DFT results

| Compound | Symmetry | Case | experiment | Method | Mean atomic volume [Å^3/atom] |
|---|---|---|---|---|---|
| beta-cristobalite-type germanium dioxide | I4̄2d, #122 | +1.2% strain applied along the [001] axis | unstrained GeO2 (P42/mnm): volume = 9.21 Å³/atom (diffraction) | PET-MAD-S 1.6+D3(BJ) (machine-learned potential) | 15.6 |